First-principles data

r2SCAN+U predicts that monoclinic Li2NiCoO4 [P2/c, monoclinic] has a V/N of 8.2 Å3/atom.
r2SCAN gives orthorhombic KYCdTe3 [Cmcm, orthorhombic] a r2SCAN electronic dielectric constant of 6.37.
r2SCAN gives SrZnOS [P63mc] a piezoelectric d coefficient for hydrostatic loading of 1.1 pC/N, a lowest eigenvalue of the piezoelectric strain tensor d_3jk (field along polar axis 3) of -4.7 pC/N, a maximum shear piezoelectric coefficient of 12.7 pC/N and a k²_max (thickness-shear mode) of 5.6 %.
r2SCAN predicts that tetragonal Cs3LaI4Br2 [P-4, tetragonal] (remark: without LO-TO splitting) has a highest phonon wavenumber at q = 0 (without LO–TO splitting) of 156 cm⁻¹.
phonons alone in r2SCAN, at 300 K gives tetragonal La3YSb2 [P-4m2, tetragonal] a mean free path of conduction electrons at 300 K with the r2SCAN meta-GGA of 2.0 nm.
an independent-particle absorption spectrum (r2SCAN+D4, shifted to HSE06's gap) gives triclinic ordered NbOBr1.5Cl0.5 [P1, triclinic] an IPA optical dielectric constant of 5.34 and a calculated offset of the absorption edge above Eg of 0.27 eV.
vdW-DF3-opt2 gives rhombohedral MgGaBr3 [R-3, rhombohedral] a calculated density of 3.77 g/cc and a signed distance to the hull of all other phases (positive above) of 43 meV per atom.
rev-vdW-DF2 predicts that monoclinic TaW2Te6 [Cm, monoclinic] has a calculated density of 9.45 g/cc, a signed distance to the hull of all other phases (positive above) of 35 meV per atom and a total density of states (TDOS) at EF of 0.48 per eV per atom.
DD-r2SCANH with spin-orbit coupling gives orthorhombic Rb3TaS4 [Pnma, orthorhombic] an energy by which the lowest direct gap exceeds the band gap with the DD-r2SCANH functional of 0.00 eV.
r2SCAN predicts that tetragonal K2SeBr2Cl4 [I4/m, tetragonal] has an electronic dielectric constant of 3.80.
PBEsol predicts that cubic Mg2NiGa [Fm-3m, cubic] has a net spin moment of 0.00 μ_B/atom.
r2SCAN predicts that hexagonal ScMg6AlB4 [P-6m2, hexagonal] has a net spin moment of 0.00 μ_B/atom.
r2SCAN predicts that orthorhombic Y2(CO3)2(SO4) [P21212, orthorhombic] has a V/N of 13.8 Å3/atom.
r2SCAN predicts that kesterite-type copper zinc tin sulphide has an effective mass of electrons of 0.14 m_0.
r2SCAN gives LuZn3 [Pnma] an enthalpy of formation of -0.37 eV per atom.
HSE06 predicts that monoclinic Tl4ZrS4 [P21/c, monoclinic] has a calculated direct gap Eg^dir of 2.83 eV.
r2SCAN gives LiY2AgO4 [C2] an enthalpy of formation of -2.75 eV per atom.
an independent-particle absorption spectrum (r2SCAN, shifted to HSE06's gap) predicts that monoclinic ordered Sn0.5Ge0.5Se [Cm, monoclinic] has an absorption onset (α = 1 μm⁻¹) of 0.37 eV, an IPA optical dielectric constant of 30.79, a variation of the optical absorption onset with polarisation of 0.03 eV and a calculated offset of the absorption edge above Eg of 0.04 eV.
r2SCAN predicts that orthorhombic dilead silicate (Pb2SiO4) [Imm2, orthorhombic] has a calculated density of 5.97 g/cc. As measured, Pb2SiO4 (phase not stated) has a density of 7.6 g/cm³.
PBEsol, from the optical spectrum predicts that tetragonal Au4Sn5 [I4/m, tetragonal] (wavelength: 633, thickness: 10) has a free-carrier plasma frequency ωp of 5.15 eV.
r2SCAN+rVV10 predicts that tetragonal MnGeTe2 [P4/mmm, tetragonal] has a V/N of 25.2 Å3/atom.
PBEsol gives tetragonal ThSbSe [P4/nmm, tetragonal] a phonon-limited resistivity along the most conductive direction at 300 K of 9.98 micro-ohm cm, a maximum-to-minimum directional resistivity ratio of 15.62, a Ziman resistivity ρe-ph at T = 77 K of 2.79 micro-ohm cm, a temperature coefficient of resistivity (TCR) due to electron-phonon scattering at 300 K of 0.35 % per K, a Drude scattering time τ at 300 K of 16.0 fs and a plasma frequency (PBEsol) of 4.59 eV.
r2SCAN, of the electrons alone, at long wavelengths predicts that rhombohedral strontium silicofluoride (SrSiF6) [R-3, rhombohedral] has a refr. index of 1.393 and an optical birefringence of 0.004.
r2SCAN+rVV10 gives monoclinic Cs2AlBS4 [C2, monoclinic] (remark: without LO-TO splitting) a highest phonon wavenumber at q = 0 (without LO–TO splitting) of 620 cm⁻¹.
HSE06 gives monoclinic PdPtSBr2 [Cm, monoclinic] a calculated direct gap Eg^dir of 2.15 eV.
r2SCAN gives LuMgNi2B8 [Amm2] a net spin moment of 0.00 μ_B/atom.
r2SCAN+rVV10 predicts that monoclinic RbIClF [P21/m, monoclinic] has a calculated density of 3.66 g/cc and an atomization energy per atom of 2.77 eV per atom.
r2SCAN+rVV10 predicts that LiLaSn2 [Cmcm] has a calculated density of 6.38 g/cc, a signed distance to the hull of all other phases (positive above) of -8 meV per atom, an atomization energy per atom of 3.94 eV per atom and a total density of states (TDOS) at EF of 0.26 per eV per atom.
r2SCAN, static, by perturbation theory gives Li2CdGeS4 [Pmn21] a static Kurtz–Perry effective NLO coefficient dKP of 5.34 pm/V and a maximum static SHG coefficient for parallel polarizations of 10.72 pm/V.
r2SCAN gives orthorhombic Na2BaWO5 [Imm2, orthorhombic] a calculated density of 5.79 g/cc and an atomization energy per atom of 5.40 eV per atom.
HSE06 gives rhombohedral CaYAgS3 [R3m, rhombohedral] a calculated bandgap energy of 1.61 eV.
r2SCAN gives tetragonal zinc carbodiimide (ZnCN2) [I-42d, tetragonal] a V/N of 13.1 Å3/atom. In the lab, it shows a volume of 13.16 Å³/atom (293 K, diffraction).